Calculated properties

formula & symmetry & functional & result & measured \\
\hline
BaBi2O6 & C2/c & HSE06 & computed band gap 2.46 eV & BaBi2O6 (P-31m): band gap 2.6 eV (powder, 295 K, diffuse reflectance) \\
rhombohedral Co2PtAl4 & R-3m & PBEsol & lowest optical phonon at the zone centre (negative if imaginary) 148.9 cm⁻¹ & - \\